{"compound": "wurtzite aluminum antimonide", "experiment": "AlSb (F-43m): volume = 28.86 Å³/atom (diffraction)", "method": "PBE+D3(BJ)", "volume [Å³ per atom]": 29}
{"compound": "Sr2HfZrO6 (strontium hafnium zirconium oxide)", "space_group": "Pmm2, orthorhombic", "method": "r2SCAN", "volume [Å³ per atom]": 14}
{"compound": "Pt-Pd compound Pt3Pd", "space_group": "Cmmm, orthorhombic", "system": "uniaxial [100] strain of -1%", "method": "CHGNet 0.3.0 (machine-learned potential)", "volume [Å³ per atom]": 16}
{"compound": "In6As5Sb", "space_group": "P3m1, trigonal", "method": "LDA", "volume [Å³ per atom]": 29}
{"compound": "lanthanum yttrium oxide (LaYO3)", "space_group": "P3m1, trigonal", "method": "SevenNet-l3i5 (machine-learned potential)", "volume [Å³ per atom]": 15}
{"compound": "TaW2Mo3C6", "space_group": "P3m1", "system": "-0.75% biaxial strain in the (0001) plane", "method": "r2SCAN", "volume [Å³ per atom]": 10}
{"compound": "aluminum antimonate (AlSbO4)", "space_group": "P63mc, hexagonal", "method": "SevenNet-l3i5 (machine-learned potential)", "volume [Å³ per atom]": 24}
{"compound": "cubic perovskite cesium manganese fluoride", "method": "r2SCAN", "volume [Å³ per atom]": 16}
{"compound": "titanium monosilicide (TiSi)", "space_group": "Cmmm, orthorhombic", "method": "LDA", "volume [Å³ per atom]": 14}
{"compound": "ZrTaWC3", "space_group": "P-3m1", "method": "PBEsol", "volume [Å³ per atom]": 11}
{"compound": "BeLa2Sb2Se", "space_group": "P-6m2, hexagonal", "method": "PET-OMat-S (machine-learned potential)", "volume [Å³ per atom]": 36}
{"compound": "zirconium disulfide (ZrS2)", "space_group": "P42/nmc, tetragonal", "method": "PBEsol", "volume [Å³ per atom]": 20}
{"compound": "PbGe2SiO8", "space_group": "Imm2, orthorhombic", "system": "under 4 GPa", "method": "LDA", "volume [Å³ per atom]": 10}
{"compound": "hexagonal tungsten trioxide", "space_group": "P6/mmm, hexagonal", "system": "uniaxial [11-20] strain of +0.5%", "experiment": "unstrained WO3 (P6/mmm): volume = 14.99 Å³/atom (diffraction)", "method": "PBE", "volume [Å³ per atom]": 15}
{"compound": "Zr2CN", "space_group": "R-3m, rhombohedral", "method": "SevenNet-l3i5 (machine-learned potential)", "volume [Å³ per atom]": 13}
{"compound": "RhPtO4 (rhodium platinum oxide)", "space_group": "Pmmm, orthorhombic", "method": "SevenNet-0 (machine-learned potential)", "volume [Å³ per atom]": 11}
{"compound": "Fe-Pt-Ni compound Fe6PtNi5", "space_group": "P4/mmm, tetragonal", "system": "uniaxial [110] strain of -0.8%", "method": "EAM (force field)", "volume [Å³ per atom]": 12}
{"compound": "2H-aluminum nitride", "experiment": "volume = 10.43 Å³/atom (diffraction)", "method": "MACE-MPA-0 (machine-learned potential)", "volume [Å³ per atom]": 11}
{"compound": "Mo4SSe7", "space_group": "Pm, monoclinic", "system": "under biaxial strain of -3% in the (001) plane", "method": "r²SCAN+D3(BJ)", "volume [Å³ per atom]": 19}
{"compound": "CoPtSi4 (cobalt platinum silicide)", "space_group": "I41/amd, tetragonal", "method": "MACE-MPA-0 (machine-learned potential)", "volume [Å³ per atom]": 15}
{"compound": "AuBr", "space_group": "P42/ncm", "system": "-0.75% uniaxial strain along [100]", "experiment": "unstrained AuBr (P42/ncm): volume = 28.02 Å³/atom (diffraction)", "method": "PET-MAD-S 1.6+D3(BJ) (machine-learned potential)", "volume [Å³ per atom]": 27}
{"compound": "Sn3Si7 (tin silicide)", "space_group": "R3m, rhombohedral", "system": "uniaxial [11-20] strain of +2%", "method": "PET-OMAD-S (machine-learned potential)", "volume [Å³ per atom]": 24}
{"compound": "GeSi3", "space_group": "P3m1", "method": "revPBE", "volume [Å³ per atom]": 22}
{"compound": "YScAlN3", "space_group": "Imm2", "system": "at 4 GPa", "method": "PET-MAD-S 1.6 (machine-learned potential)", "volume [Å³ per atom]": 11}
{"compound": "CdHg3Zn2O6 (cadmium mercury zinc oxide)", "space_group": "P3m1, trigonal", "method": "PET-MAD-S 1.6 (machine-learned potential)", "volume [Å³ per atom]": 15}
{"compound": "InAl3O6 (indium aluminum oxide)", "space_group": "R3, rhombohedral", "method": "MACE-MPA-0 (machine-learned potential)", "volume [Å³ per atom]": 10}
{"compound": "ScCu2InO4", "space_group": "P-3m1", "system": "+1% uniaxial strain along [1-100]", "method": "PBE", "volume [Å³ per atom]": 14}
{"compound": "zinc-blende silicon carbide", "system": "uniaxial [001] strain of -2.4%", "experiment": "unstrained SiC (F-43m): volume = 10.35 Å³/atom (diffraction)", "method": "RPBE", "volume [Å³ per atom]": 11}
{"compound": "TaNb3As2P2", "space_group": "Pmm2, orthorhombic", "system": "uniaxial [001] strain of -1.2%", "method": "AM05", "volume [Å³ per atom]": 16}
{"compound": "TaRe", "space_group": "Cmmm", "method": "PBE", "volume [Å³ per atom]": 16}
{"compound": "ScInGa2O6 (scandium indium gallium oxide)", "space_group": "R3, rhombohedral", "system": "uniaxial [1-100] strain of +2%", "method": "SevenNet-0 (machine-learned potential)", "volume [Å³ per atom]": 11}
{"compound": "LuRu3B2", "space_group": "P6/mmm", "system": "+1.5% biaxial strain in the (0001) plane", "experiment": "unstrained LuRu3B2 (P6/mmm): volume = 12.88 Å³/atom (diffraction)", "method": "r2SCAN", "volume [Å³ per atom]": 13}